At the PBEsol level, CoRhFe2 [Cmmm] (+1.5% equibiaxial strain in (100), other strain components zero) shows a density of states within about 0.2 eV of the Fermi level of 0.929 states/eV per atom, a spin polarisation near the Fermi level of -66.89 %, a largest spin moment on one atom of 2.936 μB, an energy relative to the unstrained cell of 7.155 meV/atom and a mean in-plane stress, positive in tension of 6.504 GPa.
According to PBE, a nanosheet of ReSnS2Se2 has a density of states within about 0.2 eV of the Fermi level of 0.229 states/eV per atom.
At the WC level, NiRu3 [P-6m2] (+1% (0001) biaxial strain) shows a density of states within about 0.2 eV of the Fermi level of 0.987 states/eV per atom, a mean Fermi velocity of 4.111 10⁵ m/s, an energy relative to the unstrained cell of 5.056 meV/atom and a mean in-plane stress, positive in tension of 6.063 GPa.
At the WC level, Au4NCl [I-4m2] shows a density of states within about 0.2 eV of the Fermi level of 0.236 states/eV per atom.
At the PBE level, B20 MnSi (+1% (001) biaxial strain) shows a density of states within about 0.2 eV of the Fermi level of 0.613 states/eV per atom, a spin polarisation near the Fermi level of -51.30 % and a largest spin moment on one atom of 1.025 μB. Experiment gives unstrained MnSi (P213) an ordered moment of 0.4 μB (for Mn, roughly, in the limit of 0 K).
According to PBEsol+D3, BiPbZn2 [Pm] has a density of states within about 0.2 eV of the Fermi level of 0.414 states/eV per atom and a mean Fermi velocity of 9.419 10⁵ m/s.
At the PBEsol level, Al6CuPt2 [P-3m1] shows a density of states within about 0.2 eV of the Fermi level of 0.339 states/eV per atom.
At the PBEsol level, W3ZrSi4 [Pmm2] (+1.5% [001]/[010] shear strain) shows a density of states within about 0.2 eV of the Fermi level of 0.422 states/eV per atom, an energy relative to the unstrained cell of 1.498 meV/atom and a shear stress of 2.087 GPa.
At the PBE+D3(BJ) level, MoVS2Se2 [P-6m2] (+1.2% biaxial strain in the (0001) plane) shows a density of states within about 0.2 eV of the Fermi level of 0.214 states/eV per atom, a spin polarisation near the Fermi level of -16.46 %, a largest spin moment on one atom of 0.839 μB, an energy relative to the unstrained cell of 3.386 meV/atom and a mean in-plane stress, positive in tension of 2.554 GPa.
At the LDA level, ordered HfS0.5SeTe0.5 [Cm] (remark: doubtful) shows a density of states within about 0.2 eV of the Fermi level of 0.104 states/eV per atom.
At the PBEsol level, PtPdSi2 [Pmn21] (+0.8% uniaxial strain along [100]) shows a density of states within about 0.2 eV of the Fermi level of 0.228 states/eV per atom, an energy relative to the unstrained cell of 0.382 meV/atom and a uniaxial stress, positive in tension of 0.924 GPa.
At the LDA (VWN) level, Ta4ZrC5 [R-3m] (-3% (0001) biaxial strain) shows a density of states within about 0.2 eV of the Fermi level of 0.281 states/eV per atom.
According to r2SCAN, MoKAsCl2 [P-6m2] (in the unit cell of KTiAsCl2) has a density of states within about 0.2 eV of the Fermi level of 0.228 states/eV per atom, a spin polarisation near the Fermi level of 1.70 % and a largest spin moment on one atom of 1.718 μB.
According to PBEsol, BP [P-6m2] has a density of states within about 0.2 eV of the Fermi level of 0.314 states/eV per atom, a mean Fermi velocity of 14.24 10⁵ m/s and an energy relative to the zinc blende structure of 1222 meV/atom.
At the PBE+D3(BJ) level, P2OTe2 [P4/nmm] (remark: doubtful) shows a density of states within about 0.2 eV of the Fermi level of 0.181 states/eV per atom.
According to LDA, Ca4Ag2PbBi [R-3m] has a density of states within about 0.2 eV of the Fermi level of 0.290 states/eV per atom.